As measured, LiYO2 (P21/c) has a = 6.116, b = 6.189, c = 6.197 Å (structure determination, on the paper's own axes). As measured, unstrained LiYO2 (phase not stated) has a density of 4.12 g/cm³. PBEsol gives monoclinic LiYO$_{2}$ (under uniaxial strain of -1.2% in the [010] direction) a unit cell dimension a of 6.184 Å, a cell length b of 6.018 Å, a unit cell dimension c of 6.290 Å, a density ρ of 4.173 g/cc, a mean nearest-neighbour (NN) spacing of 1.976 Å and a shortest Y nearest-neighbour distance of 2.192 Å.
Experiment gives PbZrO3 (cubic perovskite, Pm-3m) at ambient pressure a C11 of 180 GPa (single crystal, paraelectric phase, just above Tc, slightly clamped, Brillouin light scattering) and a C44 of 62.6 GPa (single crystal, paraelectric phase, close to the antiferroelectric transition temperature, Brillouin light scattering). PBE gives PbZrO$_{3}$ (space group Pm-3m, cubic) (under 5 GPa) a G$_{VRH}$ of 85.04 GPa, an E$_{VRH}$ of 219.9 GPa, a second-order elastic constant C$_{11}$ of 333.1 GPa, a second-order elastic constant C$_{12}$ of 99.39 GPa and a second-order elastic constant C$_{44}$ of 68.61 GPa.
PBE0 gives Zn$_{6}$S$_{5}$Te (space group P3m1, trigonal) a calculated bandgap of 1.8 eV.
PET-OMat-S (machine-learned potential) gives ThAu$_{2}$Al$_{2}$ (space group P4/nmm, tetragonal) ((110)-plane biaxial strain: -1.5%) a V/N of 20 Å³ per atom.